Simulation summary

SrCaFeBiO6 [F-43m], on the lattice of BaCaFeBiO6
functional: vdW-DF-cx
max. atomic spin moment ms: 2.465 μB

Ta2SiS2 [R-3m, no. 166], -1.5% biaxial strain in (0001), no Poisson relaxation
functional: PBE+D3(BJ)
mean nearest-neighbor separation: 2.487 angstrom
minimum first-shell distance around Ta: 2.480 angstrom
distance from tantalum to the furthest atom in its first coordination sphere: 2.497 angstrom

zinc-blende BP [F-43m, no. 216], -3% [110] uniaxial strain
functional: PBE+D3
remark: doubtful
computed Eg (direct): 2.918 eV
experiment: BP (F-43m): smallest direct gap = 4.25 eV (film, photo- and electroreflectance)

CdPbAsCl [P3m1], at 3 GPa
functional: rev-vdW-DF2
density of states within about 0.2 eV of the Fermi energy: 0.201 states/eV per atom

In3GaAsBi3 [Pmm2, no. 25]
functional: AM05
volume: 34.6 A^3/atom

HfWTi2Si4 [Pm], -0.8% uniaxial strain along [100]
functional: DFT (PBE)
computed band gap: 0.00 eV

SiWO5 [I4mm, no. 107]
functional: DFT (PBEsol)
formation energy from the elements: -2.26 eV/atom

RhAl [P-6m2, no. 187]
functional: DFT (PBE)
minimum optical phonon frequency ω_min at the Γ point (imaginary modes negative): 224.3 cm^-1

wurtzite GaN [P63mc], -1% uniaxial strain along [1-100]
functional: WC
total energy per atom referenced to zero strain: 1.238 meV/atom

NaAg2 [Fd-3m, no. 227]
functional: MACE-MPA-0 (machine-learned potential)
G_VRH: 19.99 GPa
Hill-averaged Young's modulus: 51.39 GPa
elastic stiffness c11: 59.01 GPa
elastic stiffness c12: 30.42 GPa
elastic stiffness c44: 25.02 GPa
Poisson's ratio (Hill): 0.286

Sc4IrPtGa2 [R-3m, no. 166], (0001) biaxial strain, ε = +1.6%
functional: DFT (PBE)
computed band gap: 0.00 eV

WGeSi2O8 [Pmmm, no. 47]
functional: r2SCAN meta-GGA
density: 6.649 g/cm³
mean nearest-neighbor separation: 1.817 angstrom
cell length a: 2.732 angstrom
cell parameter along the b axis: 6.236 angstrom
unit cell dimension c: 6.460 angstrom
average distance from the W site to its 6 nearest neighbors: 1.989 angstrom

Sr2PbSnO6 [C2/m, no. 12], (001) biaxial strain, ε = +1.5%
functional: optB88-vdW
total energy per atom referenced to zero strain: 3.330 meV/atom
half-trace of the in-plane stress tensor (compression negative): 2.631 GPa

Cs2AgAsBr6 [P4/mmm, no. 123]
functional: DFT (PBE)
density of states within about 0.2 eV of the Fermi energy: 0.134 states/eV per atom

rhombohedral perovskite LaAlO3
functional: DFT (PBEsol)
volume: 10.8 A^3/atom
experiment: volume = 10.85 Å³/atom (diffraction)

SnGeSi4 [P-1], -1.5% uniaxial strain along [010], other dimensions held
functional: DFT (PBEsol)
total energy per atom referenced to zero strain: 2.471 meV/atom
axial stress under uniaxial loading (tensile positive): -2.358 GPa